Simulation summary

1. monoclinic RuO2 (space group C2/m), +0.5% biaxial strain in the (001) plane: MACE-MPA-0 (machine-learned potential) energy relative to the unstrained cell 0.358 meV/atom, mean in-plane stress, positive in tension 0.989 GPa
2. orthorhombic Hf2PdN (space group Cmcm), +2% uniaxial strain along [100]: DFT-r2SCAN lattice constant a 3.241 Å, lattice constant b 16.60 Å, lattice constant c 4.483 Å, density 13.14 g/cm³, mean distance to the nearest neighbour 2.366 Å, shortest distance from Pd to its first shell of neighbours 2.693 Å
3. tetragonal AlW7 (space group P4/mmm): DFT-HSE06 density of states within about 0.2 eV of the Fermi level 0.380 states/eV per atom
4. Cs3Ag2I (space group P4/mmm), +3% uniaxial strain along [100]: DFT-PBEsol volume 43 Å³ per atom
5. cubic CsVBr6 (space group F-43m): DFT-r2SCAN formation energy -1.2 eV per atom
6. tetragonal Hg2ZnSe2Te (space group I-4m2): DFT-PBEsol (remark: doubtful) volume 28 Å³ per atom
7. trigonal ZrNbC (space group P-3m1), at 10 GPa: DFT-HSE06 density of states within about 0.4 eV of the Fermi level 0.404 states/eV per atom
8. Sr3PtAl2InSb2 (space group Amm2): PET-OMAD-S (machine-learned potential) formation energy -0.7 eV per atom
9. orthorhombic Cs2AuAs (space group Cmcm): PBEsol+D3(BJ) electron effective mass 0.43 electron masses
10. gamma''-NbNi3 (space group I4/mmm): PET-OMat-S (machine-learned potential) formation energy -0.3 eV per atom; vs experiment: NbNi3 (δ): formation enthalpy = -130 kJ/mol, or -0.33 eV/atom
11. hexagonal MgIn2S4 (space group P63mc): SevenNet-l3i5+D3(BJ) (machine-learned potential) volume 23 Å³ per atom; vs experiment: MgIn2S4 (Fd-3m): volume = 21.80 Å³/atom (diffraction)
12. cubic RuAg (space group Pm-3m): DFT-PBEsol volume 15 Å³ per atom
13. Sc3Ni2Si4 (space group C2/m): SevenNet-l3i5 (machine-learned potential) shear modulus (Hill average) 54.07 GPa, Young's modulus (Hill average) 142.2 GPa, Poisson's ratio (Hill average) 0.315, longitudinal speed of sound in a polycrystal 6.791 km/s, transverse speed of sound in a polycrystal 3.532 km/s, elastic Debye temperature 471.7 K
14. orthorhombic Cr2Te2ClI (space group Pmm2), on the lattice of Cr2Se2ClI: PBEsol+DMFT largest lasting moment of a d shell in the paramagnet 3.390 μB, largest instantaneous moment of a d shell 3.591 μB
15. orthorhombic ordered ZrSe0.5S0.5 (space group Ama2): TM (remark: doubtful: it includes the strain energy of another functional's geometry) energy relative to the Imma order -7.045 meV/atom
16. rhombohedral Ga4Al3As7 (space group R3): DFT-PBEsol hole mass (harmonic mean over directions) 0.147 m_e
17. monoclinic C22H17N (space group C2): TPSSh calculated smallest direct gap 3.595 eV
18. KHfTe2 (space group R3m): TPSS (remark: doubtful: it includes the strain energy of another functional's geometry) formation energy -0.9 eV per atom
19. hexagonal Au2Ge3 (space group P63/mmc): DFT-PBEsol formation energy 0.0 eV per atom
20. orthorhombic IrCuO4 (space group Cmmm): vdW-DF (remark: doubtful) formation energy -0.9 eV per atom
21. brookite TiO2 (space group Pbca), +5.4% shear strain between [001] and [100]: SevenNet-l3i5+D3(BJ) (machine-learned potential) energy relative to the unstrained cell 9.055 meV/atom, shear stress 4.954 GPa
22. trigonal AgCu8 (space group P-31m): DFT-r2SCAN energy relative to the I4/mmm structure 11.12 meV/atom
23. tetragonal Fe7Al (space group I4/mmm), +2.4% biaxial strain in the (001) plane: DFT-PBEsol strain normal to the (001) plane -2.453 %
24. CsRb2Au3Sb2 (space group R-3m): DFT-PBEsol elastic constant C13 14.71 GPa, elastic constant C33 40.68 GPa, elastic constant C44 11.25 GPa, median energy of the optical transitions 2.759 eV, Poisson's ratio (Hill average) 0.295, longitudinal speed of sound in a polycrystal 2.118 km/s
25. monoclinic Ba2GeO4 (space group P21/c): DFT-r2SCAN density 5.723 g/cm³, mean distance to the nearest neighbour 2.005 Å, lattice constant a 6.013 Å, lattice constant b 7.611 Å, lattice constant c 11.83 Å, β of the conventional cell 118.1 °; vs experiment: Ba2GeO4 (orthorhombic, Pnma): density = 5.71 g/cm³
26. monoclinic NiCo2Se4 (space group C2/m): optB88-vdW density of states within about 0.2 eV of the Fermi level 0.674 states/eV per atom
27. orthorhombic Zn2InSb2 (space group Fmm2): WC (remark: doubtful: it includes the strain energy of another functional's geometry) energy relative to the P-3m1 structure 41.82 meV/atom
28. triclinic HfTi3CN2 (space group P1), -1.6% uniaxial strain along [100]: MACE-MPA-0 (machine-learned potential) energy relative to the unstrained cell 2.524 meV/atom, uniaxial stress, positive in tension -4.310 GPa
29. rhombohedral KInBr3 (space group R3): r²SCAN+D3(BJ) electron effective mass 0.53 electron masses
30. orthorhombic ZrTi2Pt2NiGe3 (space group Imm2): DFT-PBEsol volume 17 Å³ per atom
31. MgPb4SSe4 (space group I4/m), -1% biaxial strain in the (001) plane: DFT-r2SCAN volume 27 Å³ per atom
32. Mg4SSe2Te (space group I-42m): LAK (remark: doubtful: it includes the strain energy of another functional's geometry) formation energy -1.4 eV per atom